Computed values

compound; symmetry; measured; method; atomic volume [Å^3/atom]
NaBaCuO3; Cmcm; -; r2SCAN+rVV10; 14.2
alpha-Zn2V2O7; -; Zn2V2O7 (C2/m): volume 12.71 Å³/atom (diffraction); r2SCAN+rVV10; 12.8
YHCl; R-3m; -; r2SCAN+rVV10; 18.4
BaLaPt4Ge4; Pm; -; r²SCAN; 20.2